Simulation summary

Li₃SiO₃F in Cmc2₁
functional: r2SCAN
electronic permittivity by r2SCAN: 2.37

Ga₄As₃SCl in Pmn2₁
functional: r2SCAN
electronic permittivity by r2SCAN: 7.82

Zn3PoBr4 in P1
functional: r2SCAN
electronic permittivity by r2SCAN: 4.35

YAH (YAlO₃)
functional: r2SCAN
electronic permittivity by r2SCAN: 3.54
experiment: YAlO3 (orthorhombic distorted perovskite (Pbnm), Pnma): electronic permittivity 3.677 (single crystal, along a, 300 K, spectroscopic ellipsometry)

Gd2S3-type Y₂O₃
functional: r2SCAN
electronic permittivity by r2SCAN: 4.39
experiment: Y2O3 (Ia-3): electronic permittivity 3.72 (square of refractive index)

TlPb₂Ta₃O₁₀ in P4/mmm
functional: r2SCAN
electronic permittivity by r2SCAN: 5.14

ZnCl2 in Pna21
functional: r2SCAN
electronic permittivity by r2SCAN: 2.98

Au₂O₃ in Fdd2
functional: r2SCAN
electronic permittivity by r2SCAN: 7.95

RbCuBr2 in P42/m
functional: r2SCAN
electronic permittivity by r2SCAN: 2.62

CdAs2 in I4122
functional: r2SCAN
electronic permittivity by r2SCAN: 12.46
experiment: electronic permittivity 10 (high-frequency reflectivity)

NaIOF₂ in Cmcm
functional: r2SCAN
electronic permittivity by r2SCAN: 3.29

AgPbBr3 in R3c
functional: r2SCAN
electronic permittivity by r2SCAN: 4.86

ordered Ga₂Ge₀.₅Si₀.₅S₂ in R3m
functional: r2SCAN
electronic permittivity by r2SCAN: 6.77

CsZnAs in Cmce
functional: r2SCAN
electronic permittivity by r2SCAN: 7.82

Sr₃O₂(O₂) in Imm2
functional: r2SCAN
electronic permittivity by r2SCAN: 3.32

γ0-Li₂MgSiO₄
functional: r2SCAN
electronic permittivity by r2SCAN: 2.55

Rb2(NO2)Br in Amm2
functional: r2SCAN
electronic permittivity by r2SCAN: 2.51

AlTaO₄ in Cmmm
functional: r2SCAN
electronic permittivity by r2SCAN: 4.27

Ga₃Al₂P₃S₃ in Pmm2
functional: r2SCAN
electronic permittivity by r2SCAN: 6.56

ordered CsBr₂.₂₅Cl₀.₇₅ in R3m
functional: r2SCAN
electronic permittivity by r2SCAN: 3.56

AgZn₂InTe₄ in Pmn2₁
functional: r2SCAN
electronic permittivity by r2SCAN: 8.34

Li₈PbO₆ in R-3
functional: r2SCAN
electronic permittivity by r2SCAN: 3.40

Ba₂AuBi in Fm-3m
functional: r2SCAN
electronic permittivity by r2SCAN: 17.37

LaAs₂ in Cc
functional: r2SCAN
electronic permittivity by r2SCAN: 16.40